TiO2 (anatase), (001) biaxial strain, ε∥ = +2.4%, ε⊥ = 0
functional: GW (G0W0 from PBEsol)
calculated min. direct gap: 3.743 eV
measured: unstrained TiO2 (anatase, I41/amd): smallest direct gap = 3.98 eV (experiment quoted from earlier work)

orthorhombic GeSiO4 in #65, shear strain of +1.5% between the [010] and [100] directions
functional: DFT-LDA
calculated min. direct gap: 3.223 eV

monoclinic FePS3 in #12
functional: HSEsol
remark: not the ground state
calculated min. direct gap: 2.783 eV
maximum site-projected spin moment: 3.502 μ_B
measured: ordered moment = 4.52 μB (monoclinic layered, single crystal, for Fe, 2 K, single-crystal neutron diffraction)

rhombohedral Ru4Ge3Si in #146, (11-20) biaxial strain, ε∥ = +2%, ε⊥ = 0
functional: GGA-PBE
remark: doubtful: the gap is so narrow that the bands may be crossed or inverted
calculated min. direct gap: 0.188 eV